First-principles data

We ran PET-OMat-S (machine-learned potential) on rhombohedral ordered AlP0.5Sb0.5 [R3m, no. 160] (at p = 2 GPa) and found that its bulk modulus K is 69 GPa.

When a freestanding sheet of tin disulfide (SnS2) is calculated with TPSS (remark: without LO-TO splitting), the top zone-centre optical mode is 358 cm^-1.

We ran PBE0 on monoclinic ordered CdS0.5Se0.5 [Cm, no. 8] and found that its calculated smallest direct gap is 2.374 eV.

When orthorhombic barium strontium ruthenium oxide (BaSrRu2O6) [Imm2, no. 44] is calculated with DFT-PBE, the unit-cell parameter a is 5.663 angstrom, the lattice constant b is 7.997 angstrom, the lattice constant c is 5.704 angstrom, the calculated density is 6.726 g cm⁻³, the average nearest-neighbour interatomic distance is 2.132 angstrom and the shortest Sr–X distance (X in the first shell) is 2.554 angstrom.

We ran SevenNet-0 (machine-learned potential) on tetragonal intermetallic PtCuAl2 [P4/mmm, no. 123] and found that its C11 is 196.1 GPa, its C12 is 118.6 GPa, its C13 is 126.5 GPa, its C33 is 136.0 GPa and its C44 is 27.27 GPa.

We ran DFT-PBEsol on gallium arsenide (GaAs) and found that its average volume per atom is 23.2 Å^3/atom. In experiments on it, the volume is 22.59 Å³/atom (diffraction).

When rhombohedral B2AsSb [R3m, no. 160] is calculated with DFT-r2SCAN, the average volume per atom is 16.0 Å^3/atom.

When rhombohedral yttrium indium aluminum oxide (YIn2AlO6) [R3, no. 146] (constrained to the ScIn2AlO6 lattice) is calculated with DFT-PBE (remark: doubtful), the hole effective mass (harmonic mean over directions) is 3.459 m_0.

When trigonal yttrium lutetium aluminum oxide (YLuAl2O6) [P-3m1, no. 164] ((10-10) in-plane biaxial strain of +0.8%) is calculated with DFT-PBE, the average volume per atom is 11.9 Å^3/atom.

We ran SevenNet-0 (machine-learned potential) on rhombohedral intermetallic Fe3Co4 [R-3m, no. 166] (uniaxially strained by +2.4% along [11-20], zero transverse strain) and found that its E(ε) − E(0) is 5.813 meV per atom and its uniaxial tensile stress (negative in compression) is 6.950 GPa.

When tetragonal ordered InP0.5Sb0.5 [P-4m2, no. 115] (at p = 3 GPa) is calculated with DFT-r2SCAN, the unit-cell parameter a is 4.327 angstrom, the lattice constant c is 6.145 angstrom, the calculated density is 5.520 g cm⁻³, the average nearest-neighbour interatomic distance is 2.611 angstrom and the average nearest-neighbor distance at the 4-coordinate P site is 2.566 angstrom.

When Ge2VSbTe5 [P3m1] (+1.6% biaxial strain in the (0001) plane, other dimensions held) is calculated with DFT-HSE06, the highest spin magnetic moment among all atomic sites is 2.115 Bohr magnetons.

When rutile hafnium oxide ((001) in-plane biaxial strain of -0.8%) is calculated with DFT-PBEsol, the static dielectric constant κ is 25.7. As measured, unstrained HfO2 (phase not stated) has a static permittivity of 25 (298 K).

When Sc2InN3 [I4/mmm] is calculated with DFT-PBEsol, the average volume per atom is 11.7 Å^3/atom.

When trigonal ordered Si0.5Sn0.5 [P3m1, no. 156] is calculated with DFT-PBEsol, the C33 is 120.7 GPa, the C44 is 27.70 GPa, the Poisson's ratio (Hill) is 0.297, the empirically estimated Vickers hardness is 4.062 GPa, the speed of sound (longitudinal, polycrystalline) is 4.521 km/s and the S-wave velocity of the polycrystalline material is 2.428 km/s.

When LuTaO4 [P-4m2] (at 4.5 GPa) is calculated with DFT-PBEsol (remark: doubtful), the hole effective mass (harmonic mean over directions) is 1.266 m_0.

When trigonal Ga3PAs2 [P3m1, no. 156] is calculated with MS2, the E_f is -0.36 eV atom⁻¹.

When tetragonal calcium niobium tin oxide (Ca2NbSnO6) [P4/mmm, no. 123] is calculated with DFT (LDA), the E_f is -2.86 eV atom⁻¹.

When monoclinic palladium nickel silicide (PdNiSi2) [P21, no. 4] (under uniaxial strain of -2.25% in the [001] direction) is calculated with DFT-PBEsol (remark: doubtful), the uniaxial tensile stress (negative in compression) is -1.548 GPa.

When orthorhombic lithium cobalt chloride (Li2CoCl4) [Cmmm, no. 65] (uniaxially strained by +1.5% along [010], zero transverse strain) is calculated with SevenNet-l3i5 (machine-learned potential), the E(ε) − E(0) is 0.456 meV per atom and the uniaxial tensile stress (negative in compression) is 0.491 GPa.

We ran DFT-PBE on orthorhombic platinum nickel silicide (PtNiSi3) [Pnma, no. 62] and found that its average volume per atom is 14.6 Å^3/atom.

When tetragonal ordered Mo0.5W0.5O3 [P4mm, no. 99] ((001) in-plane biaxial strain of +0.75%) is calculated with DFT-r2SCAN, the strain component in the direction normal to (001) is -0.759 %.

When ScNbO4 [Cmmm] is calculated with DFT-PBE, the average volume per atom is 12.1 Å^3/atom.

We ran DFT (LDA) on trigonal Mg3S2Se [P-3m1, no. 164] and found that its frequency of the lowest Γ-point optical mode (negative values denote imaginary frequencies) is 115.3 cm^-1 and its relative permittivity εr (electronic contribution, averaged over directions) is 5.888.

We ran PW91 on monoclinic Pt2Ni2GeSi3 [Pm, no. 6] ((001) in-plane biaxial strain of +1.6%) and found that its D(E) averaged from about 0.2 eV below to about 0.2 eV above EF is 0.294 states/eV per atom.

We ran MACE-MPA-0 (machine-learned potential) on trigonal YLiOTe [P3m1, no. 156] and found that its average volume per atom is 21.2 Å^3/atom.

When trigonal Cd3ZnSe2Te2 [P3m1, no. 156] is calculated with SevenNet-0 (machine-learned potential), the E_f is -0.53 eV atom⁻¹.

We ran HSE06@PBE on rhombohedral magnesium aluminum zirconium oxide (MgAl2ZrO6) [R32, no. 155] (at p = 6 GPa) and found that its calculated bandgap energy is 5.69 eV.

When rhombohedral lithium bismuthate (LiBiO3) [R-3c, no. 167] ((0001) in-plane biaxial strain of -2%) is calculated with DFT-PBEsol, the conduction-band effective mass is 0.55 m_0.

We ran DFT-PBEsol on cubic cadmium manganese oxide (Cd3MnO4) [Pm-3m, no. 221] (under uniaxial strain of -3% in the [001] direction) and found that its average volume per atom is 12.4 Å^3/atom.

We ran DFT-PBEsol on rhombohedral lutetium sodium oxide (LuNaO2) [R-3m, no. 166] (at p = 1.5 GPa) and found that its average volume per atom is 15.7 Å^3/atom.

We ran DFT-PBEsol on TaNbAsP [Imm2] (-1.2% biaxial strain in the (010) plane) and found that its D(E) averaged from about 0.2 eV below to about 0.2 eV above EF is 0.162 states/eV per atom, its Fermi-surface average of vF is 3.504 10⁵ m/s, its E(ε) − E(0) is 4.208 meV per atom and its average of the two in-plane principal stresses (tension taken as positive) is -3.398 GPa.